First-principles data

Q: What does LDA give for SnBiSbSe4 in R3m (remark: without LO-TO splitting)?
A: The highest phonon wavenumber at q = 0 (without LO–TO splitting) is 194 1/cm.

Task: estimate the PBE result for a sheet of ZrCl (+1.6% biaxial strain in its plane) (remark: doubtful).
Answer: DOS near EF (about ±0.2 eV) 0.213 states/eV per atom

Task: estimate the PBE result for BaSrPt10 in P6/mmm (under biaxial strain of -2% in the (0001) plane).
Answer: strain perpendicular to the (0001) plane 1.545 %

Q: What does HSE06 give for InScN2 in P3m1 (pressure: 6 GPa)?
A: The computed energy band gap is 2.70 eV.

When unstrained Sr2Cu3O4Br2 (I4/mmm) is measured, the volume is 18.22 Å³/atom (diffraction).
Task: estimate the PBEsol result for Sr2Cu3O4Br2 in I4/mmm (uniaxial [001] strain of -1%).
Answer: mean atomic volume 17.9 Å^3/atom

Q: What does PET-OMat-S (machine-learned potential) give for tetragonal WO3 in P4/ncc (at 4 GPa) (remark: without LO-TO splitting)?
A: The highest phonon wavenumber at q = 0 (without LO–TO splitting) is 1032 1/cm.

Task: estimate the PBEsol0 result for CsCu2I3 in Cmcm.
Answer: computed direct band gap 3.752 eV

Q: What does PBE give for a 2D slab of tantalum disulphide (TaS2) (in-plane strain: +1%, biaxial)?
A: The DOS near EF (about ±0.2 eV) is 0.791 states/eV per atom, the E(ε) − E(0) is 3.320 meV per atom and the mean in-plane stress (σxx + σyy)/2 (negative in compression) is 1.524 N/m.

Q: What does PBE give for Ag2Au2OSe in Amm2?
A: The mass density is 8.879 g/cc, the average nearest-neighbor distance is 2.263 angstrom, the lattice constant a is 7.765 angstrom, the lattice parameter b is 4.055 angstrom, the lattice parameter c is 8.372 angstrom and the mean O-site bond distance (CN = 4) is 2.143 angstrom.

Q: What does WC give for ZrCo6Ge3Si3 in P-6m2?
A: The computed energy band gap is 0.00 eV.

Task: estimate the LDA result for Zr2Sn3Se10 in C2/m (+3% biaxial strain in the (100) plane).
Answer: computed energy band gap 0.00 eV

Q: What does WC give for YLuAl2O6 in I-42m (on the lattice of LaLuAl2O6)?
A: The computed direct band gap is 3.667 eV.